body-centered tetragonal indium by MS2 -> stiffness matrix element C33 53.2 GPa, stiffness matrix element C44 7.0 GPa, stiffness matrix element C66 6.8 GPa [experimental value: C33 = 44.4 GPa (single crystal, 293 K), C44 = 6.55 GPa (single crystal, 293 K), C66 = 12.2 GPa (tetragonal, single crystal, 300 K, adiabatic)]
AlB2-type scandium diboride by r²SCAN0 -> formation energy -0.9 eV atom⁻¹ [experimental value: formation enthalpy = -63.3 kcal/mol (298 K)]
TlTiO(PO4) (Pna21) by BLYP -> a 13.266 Å, unit-cell parameter b 6.642 Å, c-axis lattice parameter 10.786 Å [experimental value: a = 12.906, b = 6.468, c = 10.519 Å (293 K, diffraction, on the paper's own axes)]
rutile SnO2 (P42/mnm) by HSE (remark: without LO-TO splitting) -> highest Γ-point phonon frequency 776 cm-1 [experimental value: highest zone-centre phonon = 776 cm⁻¹ (rutile, B2g Raman)]
rock-salt LiCl (Fm-3m) by optB88-vdW -> stiffness matrix element C33 61.5 GPa, stiffness matrix element C44 26.7 GPa, stiffness matrix element C66 26.7 GPa [experimental value: C44 = 24.6 GPa (rock-salt, single crystal, 298 K)]
Mn$_{3}$B$_{4}$ (manganese boride) (Immm, no. 71) by PBE+D3 -> formation energy -0.5 eV atom⁻¹ [experimental value: formation enthalpy = -236.4 kJ/mol, or -0.35 eV/atom (orthorhombic, 298 K)]
Na2In2GeSe6 (Cc) by BLYP -> a 13.208 Å, unit-cell parameter b 8.548 Å, c-axis lattice parameter 13.460 Å, unit cell parameter beta 108.67 degrees
tetradymite-type Sb2Te2Se (R-3m) by revPBE (remark: it relaxed far from the starting structure) -> volume 44 Å³/atom [experimental value: volume = 30.32 Å³/atom (302 K, diffraction)]
Ba$_{2}$GaSe$_{4}$ (barium gallium selenide) (P2$_{1}$/c, no. 14) by PBE0 -> theoretical direct gap E$_{g}$^dir 2.73 eV [experimental value: band gap = 1.63 eV (UV/vis/NIR diffuse reflectance)]
alpha-alane by AM05 -> theoretical VBM–CBM gap 2.3 eV [experimental value: optical gap = 3.72 eV (powder, UV-vis diffuse reflectance absorption edge)]
InSb$_{2}$Se$_{4}$Br (C2/m, no. 12) by HSE -> a 21.498 Å, unit-cell parameter b 4.008 Å, c-axis lattice parameter 12.514 Å, unit cell parameter beta 120.49 degrees [experimental value: a = 20.772, b = 4.002, c = 11.939 Å (293 K, X-ray diffraction, on the paper's own axes)]
CoS2 (Pa-3) by optB86b-vdW -> volume 14 Å³/atom [experimental value: volume = 14.16 Å³/atom (295 K, diffraction)]
Ag6Mo10O33 (P-1) by revPBE (remark: it relaxed far from the starting structure) -> a 7.719 Å, unit-cell parameter b 9.309 Å, c-axis lattice parameter 14.088 Å, α 82.26 degrees, unit cell parameter beta 88.28 degrees, unit-cell parameter γ 85.23 degrees
ferroelectric LiNbO3 (R3c) by LAK -> a 5.163 Å, c-axis lattice parameter 14.066 Å [experimental value: a = 5.15, c = 13.867 Å (298 K)]
potassium lead chloride (P2$_{1}$/c, no. 14) by MS2 (remark: it relaxed far from the starting structure) -> formation energy -1.4 eV atom⁻¹
iron(II) sulfate (Pnma, no. 62) by optB86b-vdW -> volume 12 Å³/atom [experimental value: volume = 11.81 Å³/atom (293 K, diffraction)]